[B3PW91] SrCa2In2As4 (P1), P1 ordering (remark: doubtful: it includes the strain energy of another functional's geometry): relative energy E_rel (reference: C2/m ordering) = 8.359 meV atom⁻¹
[MACE-MPA-0 (machine-learned potential)] Ga4Al3As3Sb4 (R3m): shear modulus (VRH average) = 26.79 GPa, aggregate Young's modulus Y (VRH) = 68.88 GPa, elastic stiffness coefficient c11 = 94.79 GPa, elastic stiffness coefficient c12 = 34.88 GPa, elastic stiffness coefficient c13 = 29.05 GPa, elastic stiffness coefficient c33 = 106.7 GPa
[r²SCAN] PdCoNiAuIn6 (Pm), ε_biax = -1.5% in the (001) plane: DOS within ~0.2 eV of EF = 0.342 states/eV per atom, mean in-plane stress (negative in compression) = -2.676 GPa
[r2SCAN+rVV10] HfPdMn (I4mm) (remark: not the ground state): mean atomic volume = 16.7 A^3/atom
[PBEsol+U] cubic potassium manganese chloride, ε_biax = -2% in the (111) plane: mean atomic volume = 24.6 A^3/atom
[mBJ] Ag2ZnGeSe2Te2 (C2): calculated Eg (direct) = 0.516 eV
[HSEsol] Ru2MoNiAl4 (P4mm): mean atomic volume = 13.1 A^3/atom
[LAK] YSc2Al2N5 (R3m): mh* (harmonic average over directions) = 0.460 m_0
[MACE-MPA-0 (machine-learned potential)] Ti6CrSb2 (Amm2), +2% [001] uniaxial strain (remark: doubtful: it relaxed to a cell whose proportions differ from the given one's by over 8%): mean atomic volume = 17.7 A^3/atom
[GFN1-xTB (tight binding)] ZrSe3 (zirconium triselenide) (P21/m), [010]–[100] shear strain: +0.75% (remark: doubtful: it relaxed to a cell whose proportions differ from the given one's by over 8%): calculated band gap = 0.04 eV; vs measured: unstrained ZrSe3 (ZrSe3 type, P21/m): optical gap 1.2 eV (optical absorption)
[r²SCAN] IrAl2BiO8 (Cmmm), in the IrIn2BiO8 lattice: magnetic moment per atom = 0.17 μB/atom
[r²SCAN] NbPdSi (Pnma), ε_biax = -2.4% in the (010) plane: unit-cell parameter a = 6.309 Å, unit-cell edge length b = 3.863 Å, c lattice constant = 7.273 Å, density = 8.520 g/cm^3, mean nearest-neighbour (NN) spacing = 2.470 Å, minimum first-shell coordination distance d_min of Pd = 2.390 Å; vs measured: NbPdSi (Pnma): a = 6.43, b = 3.767, c = 7.444 Å (Guinier powder X-ray diffraction, on the paper's own axes)
[r²SCAN] Sc2NiInO6 (R3): DOS within ~0.2 eV of EF = 0.336 states/eV per atom, spin polarisation near the Fermi level = 100 %, largest local spin magnetic moment μ_spin = 0.994 Bohr magnetons
[PBEsol+DMFT] FeIr4In3 (P4/mmm): largest long-lived d-shell local moment in the paramagnetic state = 2.863 Bohr magnetons, largest instantaneous d-electron local moment = 3.014 Bohr magnetons
[r²SCAN] MnPdP (P-62m), parallel spin configuration: DOS within ~0.2 eV of EF = 0.296 states/eV per atom, spin polarisation near the Fermi level = 43.61 %, largest local spin magnetic moment μ_spin = 3.970 Bohr magnetons
[r²SCAN] ordered Ga0.8Al0.2As (I-4): formation enthalpy = -0.49 eV/atom